First-principles data

[HSE06+D3(BJ)] CdI2-type NiO2, palladium incorporated on the nickel sublattice, substituted fraction x = 1/18: calculated largest E_g near the Fermi energy = 2.408 eV, calculated gap between the highest occupied and lowest unoccupied levels = 2.408 eV
[HSE03] hexagonal LiO, copper incorporated on the lithium sublattice (site 2 of 2), 25% Cu-doped: calculated largest E_g near the Fermi energy = 2.554 eV, calculated gap between the highest occupied and lowest unoccupied levels = 0.581 eV, total magnetic moment per cell = 2 μB, highest spin moment of any atom = 0.829 μB [lab value: undoped LiO (P63/mmc): optical gap 3.0 eV (powder, 295 K, UV/Vis diffuse reflectance)]
[TPSSh] åkermanite-type CuO7Si2Sr2: calculated largest E_g near the Fermi energy = 2.127 eV, calculated gap between the highest occupied and lowest unoccupied levels = 2.127 eV, highest spin moment of any atom = 0.721 μB
[DD-r2SCANH] GaNbO4 [C2/m]: calculated largest E_g near the Fermi energy = 6.208 eV, calculated gap between the highest occupied and lowest unoccupied levels = 6.208 eV
[optB88-vdW] MoSTe [Pnma]: calculated largest E_g near the Fermi energy = 0.800 eV, calculated gap between the highest occupied and lowest unoccupied levels = 0.800 eV
[LDA] Pb6Cd2SeTe7 [Pm], neutral Te-on-Pb antisite (site 5 of 6), 32-atom cell: calculated largest E_g near the Fermi energy = 0.356 eV, calculated gap between the highest occupied and lowest unoccupied levels = 0.356 eV
[HSE06] Sc3InAl4N8 [Cm], neutral In-on-Sc antisite (site 3 of 3), 32-atom cell: calculated largest E_g near the Fermi energy = 2.838 eV, calculated gap between the highest occupied and lowest unoccupied levels = 2.838 eV
[r2SCAN0] trirutile-type NiO6Ta2: calculated largest E_g near the Fermi energy = 5.618 eV, calculated gap between the highest occupied and lowest unoccupied levels = 5.618 eV, highest spin moment of any atom = 1.792 μB [lab value: ordered moment 1.93 μB (for Ni, at 2 K, by neutron diffraction, on a powder)]
[HSE06] AsCaLaSe [R3m]: calculated largest E_g near the Fermi energy = 1.329 eV, calculated gap between the highest occupied and lowest unoccupied levels = 1.329 eV
[DD-r2SCANH] HfO8W2 [P-3m1], molybdenum incorporated on the tungsten sublattice, substituted fraction x = 1/6: calculated largest E_g near the Fermi energy = 6.617 eV, calculated gap between the highest occupied and lowest unoccupied levels = 6.617 eV
[r2SCAN] LiMnO5P [P-1]: calculated largest E_g near the Fermi energy = 1.383 eV, calculated gap between the highest occupied and lowest unoccupied levels = 1.383 eV
[HSE06] CuO7Rb4Si2 [P-1], neutral rubidium vacancy (11-fold site), 28-site supercell (remark: doubtful): calculated largest E_g near the Fermi energy = 3.194 eV
[HSE06] AsGa2In4P5 [Cm], neutral phosphorus vacancy (site 5 of 5), 36-site supercell: calculated largest E_g near the Fermi energy = 0.567 eV, calculated gap between the highest occupied and lowest unoccupied levels = 0.000 eV
[r2SCAN+D3(BJ)] AlF6Fr2Tl [Fm-3m], germanium incorporated on the aluminum sublattice, 25% Ge-doped: calculated largest E_g near the Fermi energy = 3.811 eV, calculated gap between the highest occupied and lowest unoccupied levels = 0.000 eV
[HSEsol] BHO4Zn2 [P2_1], silicon incorporated on the boron sublattice, 25% Si-doped: calculated largest E_g near the Fermi energy = 2.271 eV, calculated gap between the highest occupied and lowest unoccupied levels = 1.789 eV, total magnetic moment per cell = 1 μB, highest spin moment of any atom = 0.229 μB [lab value: undoped BHO4Zn2 (P21): band gap 5.33 eV (powder, 295 K, diffuse reflectance)]
[r2SCAN+D4] CaCs2Se2 [C2/c], sulfur incorporated on the selenium sublattice, substituted fraction x = 1/12: calculated largest E_g near the Fermi energy = 2.732 eV, calculated gap between the highest occupied and lowest unoccupied levels = 2.732 eV
[PBEsol] GeLi2S4Zn [Pc]: calculated largest E_g near the Fermi energy = 2.633 eV, calculated gap between the highest occupied and lowest unoccupied levels = 2.633 eV [lab value: band gap 3.49 eV (β, monoclinic)]
[HSE06] HgI2Pb2S2 [C2/m], neutral lead vacancy, 35-site supercell: calculated largest E_g near the Fermi energy = 2.285 eV, calculated gap between the highest occupied and lowest unoccupied levels = 0.000 eV, total magnetic moment per cell = 2 μB, highest spin moment of any atom = 0.428 μB
[B1WC] AgAs5Ba8 [I-4]: calculated largest E_g near the Fermi energy = 1.670 eV, calculated gap between the highest occupied and lowest unoccupied levels = 1.670 eV
[LDA] Al2MgSe4 [I-4], neutral selenium vacancy, 56-site supercell: calculated largest E_g near the Fermi energy = 2.204 eV, calculated gap between the highest occupied and lowest unoccupied levels = 2.204 eV
[HSE06] CdHg2S2Se [Cmc2_1]: calculated largest E_g near the Fermi energy = 0.821 eV, calculated gap between the highest occupied and lowest unoccupied levels = 0.821 eV
[HSE06] Mg2Zn3S4Se [Imm2], neutral Zn-on-S antisite (site 4 of 4), 30-atom cell: calculated largest E_g near the Fermi energy = 1.137 eV, calculated gap between the highest occupied and lowest unoccupied levels = 0.880 eV
[HLE17] Al2AsGaSb2 [Cm], neutral gallium on the arsenic site, 36-site supercell: calculated largest E_g near the Fermi energy = 0.625 eV, calculated gap between the highest occupied and lowest unoccupied levels = 0.000 eV
[LC-ωPBE] BaO6PbZr2 [Cm]: calculated largest E_g near the Fermi energy = 9.949 eV, calculated gap between the highest occupied and lowest unoccupied levels = 9.949 eV